DFT results

Compound  Symmetry  Theory  Cell volume per atom [Å³/atom]  expt.
U3Cu4P4N2  I4/mmm  r²SCAN  14.9  -
La4LuS4Cl  I4/m  r²SCAN  24.3  -
sodium nitrate  No. 20  r²SCAN  13.0  NaNO3 (R-3c): volume = 12.69 Å³/atom (diffraction)
CdFeF4  No. 141  r²SCAN  11.9  -
Hf2VO6  P42/mnm  PBE  11.9  -
CsYS2  R-3m  r²SCAN+rVV10  28.7  -
Ba2HfS4  No. 139  r²SCANh  27.6  -
LaMnSi2  Cmcm  PBEsol  17.9  volume = 18.86 Å³/atom (293 K, diffraction)
CsBiSe2  R-3m  PBE  35.0  -
platinum dialuminide  No. 62  r²SCAN  15.4  PtAl2 (Fm-3m): volume = 17.20 Å³/atom (diffraction)
CeCoZn  P-62m  PBE  17.9  -
KAc5Bi4S2  P-3m1  optB86b-vdW  36.7  -
LiSn2P2  No. 166  rev-vdW-DF2  22.2  -
NiTeO4  No. 13  r²SCAN  10.8  -
ScNiSi  Imm2  r²SCAN  14.7  ScNiSi (Pnma): volume = 14.81 Å³/atom (diffraction)
SrMgZnN2  P3m1  HSEsol  13.4  -